Within r2SCAN meta-GGA, Co2ZnGa (I4/mmm) is found to have a real part of the dielectric constant at a wavelength of 633 nm of 0.65 and an imaginary part of the dielectric function at 633 nm of 20.
Within r2SCAN + spin-orbit coupling, RbSnF5 (C2/c) is found to have a hole-band spin splitting of 0.00 meV, a spin-splitting parameter α of the valence band of 0.00 eV Å, a spin-orbit-induced spin splitting in the conduction band of 0.00 meV and a conduction band spin splitting parameter αc of 0.00 eV Å.
LiBiI4 (P2/m) was studied in r2SCAN+rVV10, where its lithium electric field gradient (Vzz) equals 0.06 ×10²¹ V/m², its EFG asymmetry parameter η at the Li site equals 0.13, its size of the Li NMR quadrupolar coupling CQ equals 0.058 MHz, its highest pure quadrupole resonance frequency of lithium equals 0.029 MHz, its bismuth electric field gradient (Vzz) equals -21.7 ×10²¹ V/m² and its EFG asymmetry parameter η at the Bi site equals 0.11.
Within r2SCAN meta-GGA, BaZnO2 (R-3m) is found to have a V/N of 22 A^3/atom. In the lab, BaZnO2 (P3121) shows a volume of 16.84 Å³/atom (diffraction).
Within HSE06 hybrid DFT, K2NaTlBr4 (P2/m) is found to have a computed smallest direct band-gap energy Eg,dir of 4.53 eV, a computed energy gap including spin-orbit interaction of 4.19 eV and a computed minimum vertical band gap in the presence of SOC of 4.31 eV.
Within r2SCAN meta-GGA, Y3IrC4 (Immm) is found to have a carbon electric field gradient (Vzz) of 2.10 ×10²¹ V/m² and an EFG asymmetry parameter η at the C site of 0.86.
Within r2SCAN+rVV10, Li2In2Se3S (C2) is found to have an electron effective mass me* at 22° to [10−1] of 0.26 m_e, an electron effective mass along [010] of 0.27 m_e and an electron effective mass me* at 23° to [101] of 0.30 m_e.
Ti3Ta2Nb7 (Immm) was studied in r2SCAN meta-GGA, where its CIELAB lightness equals 76, its a* equals 5, its yellowness (b*) equals 1 and its C* (CIELAB color) equals 5.
Within r2SCAN+rVV10, Li4Pm3TmTe8 (R-3m) (remark: 4f levels left out) is found to have a computed energy gap including spin-orbit interaction of 0.81 eV.
Within r2SCAN+U, Al2MoF9 (P-3m1) is found to have an electron effective mass m* of 5.40 m_e.
Within r2SCAN meta-GGA, Li2MoO3(TeO3) (P21/c) is found to have a K0 of 54 GPa.
Within r2SCAN meta-GGA, Ce2UTaN6 (P21/c) is found to have a DOS at the Fermi level (SOC included) of 0.54 per eV per atom.
Within r2SCAN+U, BaV4O9 (P2/c) is found to have a K0 of 89 GPa.
Within r2SCAN meta-GGA, AgMnSnSe4 (Imma) is found to have a saturation magnetization of 0.27 T and a degree of spin polarisation at the Fermi energy of 80 %.
NiF3 (C2/m) was studied in r2SCAN+U+rVV10, where its shear modulus μ equals 20.0 GPa, its Young's modulus E equals 51.2 GPa, its Poisson's ratio equals 0.28, its ρ equals 4.16 g/cc, its bulk modulus of elasticity equals 30.7 GPa and its universal anisotropy factor AU equals 3.2.
Within r2SCAN meta-GGA, SrCo2Al9 (I41/amd) is found to have a maximum ρλ over the transport axes of 46.6 ×10⁻¹⁶ Ω m².
Sc8P4S3 (C2/m) was studied in r2SCAN meta-GGA, where its wavelength of the reflectance dip equals 630 nm and its R at the reflectance dip equals 24 %.
LaNi2GaSb (P4/nmm) was studied in r2SCAN meta-GGA, where its hyperbolic window width equals 0.00 eV and its average interband contribution to Im(ε) in the 800–2500 nm range equals 30.
Within r2SCAN meta-GGA, Zr2Ir6B (P4/mmm) is found to have a first-neighbor distance r(Ir–B) of 2.04 Å and a first-neighbor distance r(Zr–Ir) of 2.78 Å.
Within r2SCAN+rVV10, C16H14N4OS (P-1) is found to have a V/N of 10 A^3/atom.
IrCu2Zn6 (P-3m1) was studied in r2SCAN meta-GGA, where its formation enthalpy equals -0.1 eV per atom.
Ca3Be2(HPO4)2(PO4)2·4H2O (P21/c) was studied in r2SCAN meta-GGA, where its E above hull equals 0.0 meV per atom, its cohesion energy equals 4.98 eV per atom and its ρ equals 2.56 g/cc. When it is measured, the density is 2.53 g/cm³ (fransoletite, X-ray cell).
MgZrPt4Zn2 (P4/mmm) was studied in r2SCAN meta-GGA, where its volume-normalized absorption cross section of a small nanosphere in water (400–700 nm) equals 16 μm²/μm³ and its volume-normalized absorption cross section of a small nanosphere in water (700–1350 nm) equals 5.7 μm²/μm³.
Zr2Ti5Co2Rh (P4/mbm) was studied in r2SCAN meta-GGA, where its computed bandgap equals 0.0 eV.